PBEsol gives GaBPAs (R3m, No. 160) a density of electronic states g(E) within roughly 0.4 eV on either side of the Fermi level of 0.107 states/eV per atom.
PBEsol predicts that the (112̄0) TaAlCSi surface (R3m, No. 160) (9.1 Å film) has a vacuum work function of 4.12 eV.
MACE-MPA-0+D3(BJ) (machine-learned potential) gives a sheet of YCl3 (C2/m) (1 layer) a cleavage energy of 0.13 J/m2.
SevenNet-l3i5+D3(BJ) (machine-learned potential) gives LuAlLa₂O₆ (Pm, No. 6) a V/N of 14.6 Å3/atom.
PBEsol gives a sheet of ordered TaSe₀.₅S₁.₅ an enthalpy of formation of -1.03 eV/atom.
PBEsol gives the (0001) surface of hexagonal-diamond Ge (P63/mmc) (16.5 Å film, hydrogen-capped) a vacuum work function of 4.17 eV.
HSE06@PBE predicts that ordered Hf₀.₅Zr₀.₅O₂ (I4₁/a, No. 88) has a calculated band-gap energy of 6.30 eV.
LDA gives the (110) lanthanum hexaboride surface (Pm3̄m, No. 221) (8.8 Å film) a vacuum work function of 5.09 eV. In experiments on the (110) surface of LaB6 (Pm-3m), the work function is 2.5 eV (single crystal, (110) face, 298 K, clean, photoelectron spectroscopy).
PBE+D4 gives coloradoite (mercury telluride) (remark: doubtful) a polycrystalline shear modulus in the Voigt-Reuss-Hill approximation of 9.38 GPa, an isotropic Young's modulus in the Voigt–Reuss–Hill (VRH) scheme of 26.09 GPa, an elastic modulus C11 of 46.34 GPa, an elastic modulus C12 of 36.87 GPa, an elastic modulus C44 of 14.77 GPa and a VRH Poisson's ratio of 0.391. Experimentally, HgTe (F-43m) has a shear modulus of 14.7 GPa, a Young's modulus of 39.4 GPa (290 K, Hill average from single-crystal stiffnesses), a C11 of 54.8 GPa (zincblende, 290 K), a C12 of 36.6 GPa (zinc blende, 300 K), a C44 of 21.16 GPa (single crystal, 290 K, ultrasonic) and a Poisson's ratio of 0.35 (290 K, Hill average from single-crystal stiffnesses).
PBEsol predicts that the (100) titanium monosilicide surface (Cmmm, No. 65) (10.8 Å film) has a γ_surf of 1.76 J/m2.
r²SCAN predicts that the (112̄0) ordered CdSe₀.₅Te₀.₅ surface (P3m1, No. 156) (8.9 Å film) has an E_vac − E_VBM of 5.85 eV.
PBEsol predicts that the (100) VTiO₄ surface (I4̄m2, No. 119) (7.5 Å film) has a density of electronic states g(E) within roughly 0.2 eV on either side of the Fermi level of 0.388 states/eV per atom, a spin polarisation near the Fermi level of 75.38 % and a maximum atom-resolved spin moment of 1.046 μ_B.
PBE predicts that the (001) surface of Hf2TaC3 (I4/mmm) (20.4 Å film) has a density of electronic states g(E) within roughly 0.2 eV on either side of the Fermi level of 0.193 states/eV per atom.
PBE+D3(BJ) predicts that a sheet of silver tetrachloroaluminate (C2/m, No. 12) (1 layer) has a cleavage energy of 0.21 J/m2.
PET-OMat-S (machine-learned potential) predicts that neutral V_Si (site 2 of 5) in ordered Sn₀.₁₂₅Si₀.₈₇₅ (Cmm2, No. 35) (24-atom cell, Sn-rich) has a defect formation energy of 2.28 eV.
PBE+D3 gives I_Te (next to 3 Hg and 1 Mg) in ordered Mg₀.₅Hg₀.₅Se₀.₅Te₀.₅ (R3m, No. 160) (1 in 8) (remark: doubtful: it includes the strain energy of another functional's geometry) an energy of substitution of -0.06 eV.
PBEsol predicts that a neutral As interstitial in Al4As3P (P-43m) (64-atom cell, from the pure elements) has a defect formation energy of 3.22 eV.
PBE+U predicts that the (100) Cu₃InO₂ surface (P2, No. 3) (9.1 Å film) has a vacuum work function of 3.80 eV.
r²SCAN gives the (112̄0) B₂NP surface (R3m, No. 160) (8.7 Å film) (remark: doubtful: it includes the strain energy of another functional's geometry) a γ_surf of 0.45 J/m2.
r²SCAN gives GaAlCdS₄ (C2, No. 5) a CBM effective mass of 0.26 m_e.
rigid-ion Morse (force field) gives zinc metagermanate (Cm, No. 8) a V/N of 10.8 Å3/atom.
r²SCAN gives the (112̄0) ordered Ga₀.₅Al₀.₅P surface (P3m1, No. 156) (7.8 Å film) an E_vac − E_VBM of 5.98 eV.
PBE gives Hf_Ca (next to 1 Bi, 8 Ca and 4 In) in BiInCa₄ (P4mm, No. 99) (1 in 16) an energy of substitution of 2.25 eV.
vdW-DF-cx gives the (100) surface of HfO2 (P42/nmc) (9.0 Å film) a calculated direct band gap of 3.336 eV. When bulk HfO2 (phase not stated) is measured, the smallest direct gap is 5.9 eV.
PBEsol gives SrMg2Ag (P4/mmm) a cell parameter a of 3.499 angstrom, a unit cell dimension c of 8.292 angstrom, a ρ of 3.993 g/cm³, a mean distance to the closest neighbouring atom of 3.052 angstrom and an average distance d_avg from Mg to the 5 nearest atoms of 2.930 angstrom.
PBE gives HfZr2TiSi8 (Cm) a cell parameter a of 7.328 angstrom, a b of 7.301 angstrom and a unit cell dimension c of 7.467 angstrom.
LDA gives the (010) surface of Rb2CaHfSe4 (C2/m) (6.1 Å film) a vacuum work function of 3.77 eV.
PBE gives Ge_As in tantalum arsenide (I4₁md, No. 109) (1 in 18) an energy of substitution of 0.78 eV.
PBEsol predicts that Ge_As in cristobalite-type boron arsenate (1 in 5) (remark: doubtful) has an average distance from the dopant site to its 4 nearest neighbors of 1.754 angstrom.
PBE gives the (100) FeLiP surface (P4/nmm, No. 129) (7.3 Å film) (remark: doubtful) a vacuum work function of 4.22 eV.
rev-vdW-DF2 predicts that Cr2O5 (Pmmn) (remark: doubtful) has a calculated band-gap energy of 0.46 eV.
PET-OMat-S+D3(BJ) (machine-learned potential) predicts that a sheet of Pt₃SSe₅ (P31m, No. 157) (2 layers) has a cleavage energy of 0.72 J/m2.